DFT results

HISS run on BiCsGeS₄ in P2₁/c, monoclinic, structure relaxed with r2SCAN+rVV10 finished: calculated E_gap = 2.86 eV [experiment: BiCsGeS4 (monoclinic): band gap 2.28 eV]
HSE06 with spin-orbit coupling run on tetragonal Br₅CsPb₂, structure relaxed with r2SCAN+rVV10 finished: calculated E_gap = 3.27 eV [experiment: optical gap 3.54 eV (tetragonal layered, powder, solid-state electronic absorption)]
PBEsol with its own U and V run on kamiokite (Fe₂Mo₃O₈), cell and ions relaxed in r2SCAN+U finished: calculated E_gap = 2.87 eV [experiment: band gap 1.0 eV (polar hexagonal A2Mo3O8 (kamiokite type), single crystal, optical transmittance)]
CAM-B3LYP run on Mg₃N₄SiSr in I4₁/a, tetragonal, with r2SCAN cell and atomic positions finished: calculated E_gap = 6.93 eV [experiment: band gap 3.9 eV (approximate)]
MS2 run on Sr2Co2O5 in Ima2 finished: calculated E_gap = 0.00 eV
PBE+D3 run on B₂O₁₀Pb₄S in P2₁/c, monoclinic finished: calculated E_gap = 2.99 eV [experiment: band gap 4.03 eV (monoclinic)]
QSGW run on antifluorite potassium selenide, structure relaxed with r2SCAN+rVV10 finished: calculated E_gap = 5.13 eV
PBE0 run on Ba₂BiInS₅ in Cmc2₁, orthorhombic, structure relaxed with r2SCAN+rVV10 finished: calculated E_gap = 2.93 eV [experiment: band gap 1.55 eV (UV-vis-NIR optical absorption)]
optB86b-vdW run on CuIn₃K₂Se₆ in C2/c, monoclinic finished: calculated E_gap = 0.68 eV
PBEsol-1/2 run on B₁₀Ba₂O₁₇ in P1̄, triclinic, with r2SCAN cell and atomic positions finished: calculated E_gap = 8.18 eV
r²SCAN+D4 run on potassium ferrite (KFeO₂) in Pbca, orthorhombic finished: calculated E_gap = 2.76 eV
r²SCAN0 run on orthorhombic germanium selenide finished: calculated E_gap = 2.18 eV [experiment: band gap 1.2 eV (optical)]
evGW0 run on 1T-platinum disulfide, structure relaxed with r2SCAN+rVV10 finished: calculated E_gap = 1.24 eV [experiment: band gap 0.95 eV]
PBE0 run on AgPd(IO3)3 in P-1, on the r2SCAN structure finished: calculated E_gap = 4.08 eV
QSGW with the vertex run on orthorhombic perovskite strontium zirconate in Pnma, orthorhombic, with r2SCAN cell and atomic positions finished: calculated E_gap = 6.82 eV
DFT (PBEsol) run on CsSnI3 in Pnma (remark: it relaxed far from the starting structure) finished: calculated E_gap = 0.55 eV
DFT (PBEsol) run on AsK₃Se₁₁Ta₂ in Cc, monoclinic finished: calculated E_gap = 1.06 eV
revTPSS run on CdCl2-type nickel chloride in R3̄m, rhombohedral (remark: it relaxed far from the starting structure) finished: calculated E_gap = 1.58 eV [experiment: band gap 4.7 eV (single crystal, 100 K, photoconductivity)]
revTPSS run on S₄TaTl₃ in I4̄3m, cubic finished: calculated E_gap = 2.58 eV [experiment: band gap 2.6 eV]
TASK run on enargite-type copper thiophosphate, with r2SCAN cell and atomic positions finished: calculated E_gap = 1.74 eV
hybrid DFT (HSE06) run on hexagonal perovskite Ba₅Nb₄O₁₅, with r2SCAN cell and atomic positions finished: calculated E_gap = 4.14 eV [experiment: band gap 3.85 eV (layered perovskite)]
an optimally tuned hybrid with spin-orbit coupling run on Sr2SnS3F2 in Pnma, on the r2SCAN structure finished: calculated E_gap = 4.09 eV [experiment: Sr2SnS3F2 (orthorhombic): band gap 3.06 eV]
TASK run on crocoite (lead chromate), with r2SCAN cell and atomic positions finished: calculated E_gap = 2.37 eV [experiment: band gap 2.3 eV]
G₀W₀@r²SCAN run on 1:2 ordered perovskite barium magnesium tantalate, with r2SCAN cell and atomic positions finished: calculated E_gap = 5.43 eV